Computed values

When beta-krypton difluoride (at 4 GPa) is calculated with rVV10, the reciprocal of the direction-averaged inverse hole effective mass is 1.637 m_0. We ran r2SCAN+rVV10 on Mg$_6$Se$_8$Ti in Fm$\bar{3}$m, No. 225 and found that its atomic volume is 21.2 Å^3/atom. We ran DFT-PBEsol on AlZn$_2$ in C2/c, No. 15 and found that its atomic volume is 15.2 Å^3/atom. When BiCs$_3$CuRb$_2$Sb in R3m, No. 160 (at 2 GPa) is calculated with DFT-HSE06, the ΔV/V$_0$ is -11.03 %. We ran B1WC on Na$_2$Se$_3$Si in Cmc2$_1$, No. 36 and found that its computed band-gap energy is 3.17 eV. We ran DFT-PBEsol on ordered Ta$_{0.25}$Nb$_{0.75}$As$_{0.5}$P$_{0.5}$ in C2, No. 5 and found that its atomic volume is 16.3 Å^3/atom. We ran DFT-PBEsol on BaCa$_2$FGaO$_4$ in I4/mcm, No. 140 (in the BaSr$_2$GaO$_4$F lattice) and found that its electron effective mass is 0.39 m_0. When unstrained GeRu (B20 cubic, P213) is measured, the band gap is 0.15 eV (ceramic, electrical resistivity). We ran HSEsol on GeRu in P6/mmm, No. 191 (in the FeGe lattice) and found that its computed band-gap energy is 0.00 eV. We ran DFT-r2SCAN on rock-salt yttrium monoselenide in Fm$\bar{3}$m, No. 225 (+1.6% axial strain along [001] at fixed cross-section) and found that its average DOS within approximately ±0.2 eV of the Fermi level is 0.500 states/eV per atom, its avg. Fermi velocity v$_F$ is 8.351 10⁵ m/s, its E$_{strain}$ is 3.574 meV/atom and its longitudinal stress in uniaxial tension (+) or compression (−) is 2.925 GPa. When Ag$_2$Al$_6$CoRu in P3m1, No. 156 (in the RuCoCu$_2$Al$_6$ lattice) is calculated with DFT-PBEsol, the bulk elastic modulus is 183 GPa. We ran DFT-HSE06 on GeSiCSn in I212121 (+2% uniaxial strain along [010], other dimensions held) and found that its computed E$_g$ (direct) is 1.441 eV, its reciprocal of the direction-averaged inverse hole effective mass is 0.489 m_0, its E$_{strain}$ is 4.258 meV/atom and its longitudinal stress in uniaxial tension (+) or compression (−) is 3.846 GPa. We ran SevenNet-0 (machine-learned potential) on IrHgTe4 in P2/m (remark: without LO-TO splitting) and found that its highest phonon wavenumber at q = 0 (without LO–TO splitting) is 137 cm⁻¹. When Hf$_4$TiV in Amm2, No. 38 is calculated with DFT-r2SCAN, the density is 11.04 g/cm³, the mean nearest-neighbour (NN) spacing is 2.876 Å, the lattice constant a is 3.315 Å, the b-axis lattice constant is 4.875 Å, the c-axis length is 15.12 Å and the average V-site bond length (8 nearest neighbors) is 2.861 Å. We ran SevenNet-l3i5 (machine-learned potential) on CoLaPtSi$_2$ in P4/nmm, No. 129 and found that its stiffness matrix element C44 is 44.17 GPa, its Poisson's ratio (Voigt–Reuss–Hill average) is 0.368, its longitudinal wave velocity of the polycrystalline aggregate is 4.610 km/s, its aggregate shear-wave velocity V$_S$ is 2.104 km/s and its elastic-constant Debye temperature T$_D$ is 273.3 K. We ran MACE-MPA-0 (machine-learned potential) on Gd3SnS in Pm-3m and found that its longitudinal wave velocity of the polycrystalline aggregate is 3.433 km/s, its aggregate shear-wave velocity V$_S$ is 1.692 km/s and its elastic-constant Debye temperature T$_D$ is 185.0 K. When tristrontium tungstate in Fm$\bar{3}$m, No. 225 is calculated with DFT-r2SCAN, the E$_f$ is -2.87 eV atom⁻¹. We ran vdW-DF2 on S$_5$SnTeV$_2$ in P3m1, No. 156 (+0.5% (0001) biaxial strain) and found that its atomic volume is 23.1 Å^3/atom. When Sc4N2Te3 in Pnma (+1.5% uniaxial strain along [100]) is calculated with PET-MAD-S 1.6 (machine-learned potential), the atomic volume is 22.9 Å^3/atom. We ran HSE06+D3(BJ) on C12H10AgN12 in No. 2 (remark: doubtful: the cells may be in different spin or electronic states, so their differences needn't come from the stated change) and found that its computed band-gap energy is 0.00 eV. When ordered MgPbP$_{1.5}$As$_{0.5}$ in C2, No. 5 is calculated with DFT-PBEsol, the atomic volume is 26.9 Å^3/atom. We ran r2SCAN+SOC on ordered BaMg$_{0.75}$Zn$_{0.25}$ in P4/mmm, No. 123 and found that its E$_f$ is -0.08 eV atom⁻¹. We ran DFT-r2SCAN on Cr3Nb4N7 in R-3m (at 6 GPa) (remark: doubtful: two programs disagree under PBEsol) and found that its average DOS within approximately ±0.4 eV of the Fermi level is 0.349 states/eV per atom, its spin polarisation near the Fermi level is 5.92 % and its maximum spin magnetic moment on a single atom is 2.900 Bohr magnetons. Experiment gives CrS (monoclinic, C2/c) an ordered moment of 3.4 μB (for Cr, neutron diffraction). We ran DFT-PBEsol on chromium(II) sulfide in P6$_3$/mmc, No. 194 (remark: not the ground state) and found that its avg. Fermi velocity v$_F$ is 3.095 10⁵ m/s, its spin polarisation near the Fermi level is 0.72 %, its maximum spin magnetic moment on a single atom is 2.263 Bohr magnetons, its E$_{MAE}$ (easy axis > 0) is -0.048 meV/atom, its E$_{MCA}$/V (easy axis positive) is -0.575 MJ/m³ and its orbital part of the moment on the most strongly magnetic element is -0.007 Bohr magnetons. When NpPd2Ge2 in I4/mmm is calculated with DFT-r2SCAN, the E$_f$ is -0.68 eV atom⁻¹.